crystal & symmetry & case & expt. & functional & remark & result \\
\hline
rhombohedral La$_{2}$NbReN$_{6}$ & R3, #146 & - & - & HSE06 under pressure (with r2SCAN+rVV10's cells and pressures) & - & derivative of the HSE06 energy gap with respect to ln V 2.99 eV; change in the lowest direct HSE06 energy gap per unit volumetric strain 4.31 eV \\
tetragonal LiCaFeF$_{6}$ & P4$_{2}$/m, #84 & - & - & r2SCAN & the magnetic order is undecided & maximum on-site magnetic moment 4.02 μ_B; magnetisation μ$_{0M}$ 0.49 T; lowest energy among non-FM spin configurations, referenced to FM 0.0 meV per magnetic atom \\
orthorhombic SrCaFe$_{2}$O$_{5}$ & Pmc2$_{1}$, #26 & - & - & r2SCAN & - & theoretical E$_{gap}$ 1.29 eV \\
orthorhombic LiAlS$_{2}$ & Pna2$_{1}$, #33 & - & - & r2SCAN & - & ΔH$_{f}$ -1.48 eV per atom \\
orthorhombic K$_{2}$TiP$_{2}$ & Ibam, #72 & start: r²SCAN & - & G0W0 from r2SCAN & - & lowest direct r2SCAN+G0W0 bandgap 1.50 eV; r2SCAN-based G0W0 direct–fundamental gap difference 0.00 eV \\
PtO2 & Fd-3m & - & PtO2 (phase not stated): formation enthalpy = -134 kJ/mol (298 K) & HSE06 & - & ΔH$_{f}$ -0.44 eV per atom \\
LuAcO3 & Pnma & - & - & r2SCAN & - & theoretical minimum direct energy gap 4.69 eV \\
rhombohedral RbF$_{3}$ & R-3m, #166 & - & - & r2SCAN & - & ΔH$_{f}$ -1.56 eV per atom \\
orthorhombic ZrGeSi & Cmcm, #63 & - & - & r2SCAN & - & ΔH$_{f}$ -0.65 eV per atom \\
orthorhombic BaFe$_{2}$S$_{3}$ & Cmcm, #63 & - & band gap = 0.16 eV (Arrhenius fit of resistivity) & HSE06 & - & theoretical E$_{gap}$ 2.10 eV \\
full-Heusler Co2ZrGa & Fm-3m & - & - & r2SCAN & - & density 8.29 g/cc; energy relative to competing phases -39 meV/atom; cohesive energy (E$_{coh}$) 4.93 eV per atom; Fermi-level density of states 0.25 per eV per atom \\
tetragonal GeReO$_{4}$ & I4$_{1}$md, #109 & - & - & r2SCAN & - & largest altermagnetic splitting between spin-up and spin-down bands 0.79 eV; average altermagnetic (AM) splitting of opposite-spin bands 0.151 eV; energy gain of the most stable altermagnetic configuration over the lowest non-altermagnetic one 77.0 meV per magnetic atom \\
triclinic Pr$_{8}$Si$_{4}$O$_{17}$N$_{2}$ & P1, #1 & - & - & r2SCAN & 4f moments left out & net magnetization 0.00 μ_B/atom \\
monoclinic MoBr$_{2}$Cl & C2/c, #15 & - & - & r2SCAN+U+rVV10 & - & maximum on-site magnetic moment 2.23 μ_B; magnetisation μ$_{0M}$ 0.34 T; lowest energy among non-FM spin configurations, referenced to FM 2 meV per magnetic atom \\
orthorhombic HfMnP & Pnma, #62 & - & - & r2SCAN & - & cell volume per atom 14.3 Å³/atom \\
hexagonal Nd(OH)$_{3}$ & - & - & density = 4.88 g/cm³ & r2SCAN+rVV10 & - & density 4.91 g/cc; energy relative to competing phases -62 meV/atom \\